Task: estimate the vdW-DF2 result for cubic FeNbF<sub>6</sub> (iron niobium fluoride) [No. 225] (spins alternating (111) planes).
Answer: net magnetization 0.00 μ_B/atom

Q: What does vdW-DF-cx+U give for Sc2TiVO6 [R3] (remark: not the ground state)?
A: The net magnetization is 0.30 μ_B/atom.

Q: What does PBE+U give for Ba2IrCrO6 [Fm-3m]?
A: The net magnetization is 0.10 μ_B/atom.

Q: What does HSE give for tetragonal Cs<sub>2</sub>MoBr<sub>5</sub>I [No. 107] (-2.25% biaxial strain in the (001) plane)?
A: The net magnetization is 0.22 μ_B/atom.

Task: estimate the r²SCAN result for tetragonal NdSCl [No. 129].
Answer: net magnetization 1.00 μ_B/atom

Q: What does GGA-PBEsol give for Co3Sn4 [R-3m] (on the lattice of Rh3Sn4)?
A: The net magnetization is 0.22 μ_B/atom.

Task: estimate the r²SCAN result for monoclinic Ni-Au compound NiAu<sub>2</sub> [No. 12] (at 8 GPa).
Answer: net magnetization 0.19 μ_B/atom

Task: estimate the AM05 result for orthorhombic V-Fe-Ir compound V<sub>2</sub>FeIr<sub>3</sub> [No. 65] (remark: doubtful).
Answer: net magnetization 0.10 μ_B/atom

Task: estimate the r²SCAN result for rhombohedral Mn-Pd-In-Sn compound Mn<sub>2</sub>Pd<sub>4</sub>InSn [No. 166] (spins alternating (10-10) planes).
Answer: net magnetization 0.00 μ_B/atom

Q: What does HISS give for tetragonal Fe-Pt-Co-Ni compound Fe<sub>2</sub>PtCoNi<sub>4</sub> [No. 123]?
A: The net magnetization is 1.49 μ_B/atom.

Q: What does r²SCAN give for tetragonal Co-Fe-Pt-Ni compound Co<sub>2</sub>FePtNi<sub>2</sub> [No. 99]?
A: The net magnetization is 1.43 μ_B/atom.

Task: estimate the GGA-PBEsol result for tetragonal MgAu<sub>2</sub>CoC (magnesium gold cobalt carbide) [No. 123] (on the lattice of MgRh2CoC).
Answer: net magnetization 0.18 μ_B/atom

Task: estimate the HSE result for tetragonal Ba<sub>2</sub>NiP<sub>2</sub> (barium nickel phosphide) [No. 139] (at 2 GPa).
Answer: net magnetization 0.40 μ_B/atom

Task: estimate the HSE result for cubic Ru-V-Co-Ga compound RuVCoGa [No. 216] (on the lattice of RuFeCoGa).
Answer: net magnetization 0.25 μ_B/atom
Measurements on unstrained RuVCoGa (alloy, Pm-3m) find a saturation moment per atom of 0.21 μB (5 K, VSM magnetisation isotherm up to 40 kOe).

Task: estimate the GGA-PBEsol result for rhombohedral Co-Pt compound Co<sub>2</sub>Pt<sub>3</sub> [No. 166] (on the lattice of Ir2Pt3).
Answer: net magnetization 0.86 μ_B/atom

Task: estimate the GGA-PBEsol result for tetragonal Cr-Pt-Mn compound CrPt<sub>6</sub>Mn [No. 123].
Answer: net magnetization 0.84 μ_B/atom